First-principles data

HSE06@PBE run on CdZnSSe (P3m1), +3.38% shear strain between [0001] and [11-20] finished: computed minimum direct band gap = 1.409 eV [measured: Cd0.5Zn0.5S0.5Se0.5 (wurtzite, P63mc): band gap = 2.43 eV (film, 300 K, optical transmission)]
MACE-MPA-0 (machine-learned potential) run on TiCoZn2 (Fm-3m) finished: elastic stiffness c11 = 106.5 GPa, elastic stiffness c12 = 140.7 GPa, elastic stiffness c44 = 105.7 GPa
DFT-PBEsol run on cubic FeMn4CuS8 (F-43m, No. 216) finished: total magnetic moment per atom = 0.54 μB/atom
DFT-PBEsol run on monoclinic GeSiN2O (Cm, No. 8), uniaxially strained by +1.2% along [001] finished: a = 5.631 Å, unit-cell parameter b = 9.095 Å, c lattice constant = 5.054 Å, calculated density = 3.714 g/cc, nearest-neighbor distance averaged over all atoms = 1.713 Å, minimum first-shell distance around Si = 1.638 Å